First-principles data

Within revPBE, SnAlAu2 [P-6m2, no. 187] (-2.25% uniaxial strain along [0001], other dimensions held) is found to have a lowest zone-center optical phonon frequency (negative if imaginary) of 47.09 cm⁻¹. Within HSE06@PBE, AlB3P4 [Pmm2, no. 25] is found to have a calculated band-gap energy of 1.3 eV. ZnCdMgTe3 [P3m1, no. 156] (-0.5% biaxial strain in the (0001) plane) was studied in PBE, where its cell parameter a equals 4.521 Å, its unit-cell parameter c equals 11.24 Å, its density ρ equals 4.883 g/cm³, its mean nearest-neighbour (NN) spacing equals 2.755 Å, its smallest first-neighbour distance of magnesium equals 2.789 Å and its longest Mg bond length in the first coordination shell equals 2.813 Å. Within optB88-vdW, CaHfTa2O8 [P2] (-2.4% uniaxial strain along [001], other dimensions held) is found to have an electron band mass of 1.25 m_0. α-GeTe [R3m, no. 160] (+1.6% biaxial strain in the (0001) plane) was studied in PBEsol, where its average volume per atom equals 27 Å³ per atom. In the lab, unstrained GeTe (Fm-3m) shows a volume of 27.27 Å³/atom (diffraction). rock-salt YSe (-2.4% biaxial strain in the (001) plane) was studied in r2SCAN, where its lowest zone-center optical phonon frequency (negative if imaginary) equals 195.3 cm⁻¹. 4H-Cu was studied in PBEsol, where its density ρ equals 9.290 g/cm³, its mean nearest-neighbour (NN) spacing equals 2.521 Å, its cell parameter a equals 2.526 Å, its unit-cell parameter c equals 8.223 Å and its average of the 12 shortest interatomic distances from the Cu site equals 2.523 Å. Measurements on Cu (cubic, Fm-3m) find a density of 8.96 g/cm³ (298 K). SnSi2O6 [C2, no. 5] was studied in PBEsol, where its density ρ equals 3.532 g/cm³, its mean nearest-neighbour (NN) spacing equals 1.662 Å, its cell parameter a equals 9.196 Å, its cell length b equals 4.870 Å, its unit-cell parameter c equals 5.687 Å and its conventional-cell β equals 90.70 °. Within PBEsol, Ag3Mn2La [P6/mmm, no. 191] is found to have an E_form of 0.2 eV per atom. Sc2Ge2S5 [P-3m1, no. 164] was studied in optB88-vdW, where its electron band mass equals 0.42 m_0. Within PBE, ordered Sc0.5Al0.5N [P4/mmm, no. 123] (-1% biaxial strain in the (001) plane) is found to have an average volume per atom of 10 Å³ per atom. Within LDA, GaN [P6_3/mmc, no. 194] is found to have a calculated band-gap energy of 1.0 eV. In experiments on GaN (2H, P63mc), the band gap is 3.39 eV (direct). Within MACE-MPA-0 (machine-learned potential), TiCrN2 [P4/mmm] (-1.2% biaxial strain in the (110) plane) is found to have an average volume per atom of 9 Å³ per atom. A sheet of ordered PbS0.5Se0.5 was studied in PBEsol (remark: doubtful), where its EA equals 3.2 eV. Within GW (G0W0 from PBE), Mo2SeTe3 [P3m1] (remark: doubtful) is found to have a calculated band-gap energy of 0.8 eV. A sheet of SnNbS4 (+1.5% uniaxial strain in its plane, at right angles to a shortest lattice vector) was studied in PBEsol, where its density of states within about 0.2 eV of the Fermi energy equals 0.449 states/eV per atom, its E_strain equals 1.715 meV/atom and its in-plane uniaxial stress (+ tensile, − compressive) equals 1.019 N/m. CdZnS2 [P-4m2] was studied in LDA, where its average volume per atom equals 21 Å³ per atom. CdMnSSe [R3m] was studied in PBEsol (remark: not the ground state), where its density ρ equals 5.957 g/cm³, its mean nearest-neighbour (NN) spacing equals 2.636 Å, its cell parameter a equals 3.791 Å, its unit-cell parameter c equals 18.71 Å and its average of the 6 shortest interatomic distances from the Cd site equals 2.755 Å. L12 TiPt3 [Pm-3m] was studied in r2SCAN, where its ⟨v_F⟩ equals 2.925 10⁵ m/s. Within PBEsol, HfSnO4 [Cmmm, no. 65] is found to have an average volume per atom of 12 Å³ per atom. FeTaO4 [C2/m] was studied in LAK (remark: doubtful: it includes the strain energy of another functional's geometry), where its total energy with respect to the P21/c structure equals -28.97 meV/atom. Within revPBE, In2PAs [P-4m2] is found to have an average volume per atom of 28 Å³ per atom. Within PBE, ordered Ta0.5Nb0.5 [Pm-3m, no. 221] is found to have an E_form of 0.0 eV per atom. Within PBEsol, cubic LaAlO3 [Pm-3m] is found to have a calculated band-gap energy of 3.4 eV. When LaAlO3 (R-3c) is measured, the band gap is 5.6 eV (single crystal, optical measurement).